Crystal, Symmetry, Theory, Mean atomic volume [Å³/atom], observed
CNS₂F₅, P1̄, r2SCAN+rVV10, 14.4, volume 15.72 Å³/atom (diffraction)
intermetallic Ca₈AuIn₂, C2/m, r2SCAN, 32.3, -